Calculated properties

Q: What does PBE0 give for wurtzite ZnO in P63mc?
A: The electronic permittivity is 3.72.
In the lab, it shows an electronic permittivity of 3.75 (wurtzite).

Q: What does HSEsol give for Ba2ZnSi2O7 in C2/c?
A: The electronic permittivity is 2.92.

Q: What does PBE give for InP?
A: The electronic permittivity is 11.9.
In experiments on it, the electronic permittivity is 9.61 (cubic).

Task: estimate the RPBE result for barite-type SrSO4.
Answer: electronic permittivity 2.66

Task: estimate the r2SCAN with independent particles and HSE06's gap result for monoclinic ZnWO4 (structure from r2SCAN relaxation).
Answer: electronic permittivity 4.92

Q: What does PBEsol give for rock-salt AgCl in Fm-3m?
A: The electronic permittivity is 5.52.
In the lab, it shows an electronic permittivity of 3.97.

Task: estimate the r2SCANh result for β-CdP2.
Answer: electronic permittivity 8.31
In the lab, CdP2 (tetragonal) shows an electronic permittivity of 8.1 (single crystal, in the basal plane, 300 K, infrared reflectivity oscillator fit).

Q: What does LDA give for Mn4Nb2O9 in P-3c1?
A: The electronic permittivity is 13.0.

Q: What does r2SCAN give for rutile MgF2 in P4_2/mnm (using r2SCAN+D4 cell and atomic positions)?
A: The electronic permittivity is 1.95.
As measured, it has an electronic permittivity of 1.91 (rutile).

Q: What does PBE+D3 give for MgTa2O6 in P42/mnm?
A: The electronic permittivity is 5.07.

Q: What does r2SCAN give for chalcopyrite AgGaS2 (using r2SCAN+D4 cell and atomic positions)?
A: The electronic permittivity is 6.26.
Measurements on AgGaS2 (I-42d) find an electronic permittivity of 5.7 (optical reflectivity).

Task: estimate the PBEsol result for 2H-SnS2 in P-3m1.
Answer: electronic permittivity 7.45
Experiment gives it an electronic permittivity of 7.6 (in the basal plane, infrared reflectivity).